K2Cr4O13 (Pc): theory against experiment

Density: calculated: r²SCAN 2.72 g/cm³; r²SCAN+U 2.72 g/cm³ | experiment: 2.66 g/cm³ (X-ray density, X-ray diffraction)
Volume: calculated: r²SCAN+U 15.86 Å³/atom; r²SCAN 15.85 Å³/atom | experiment: 15.71 Å³/atom (173 K, diffraction); 16.19 Å³/atom (diffraction)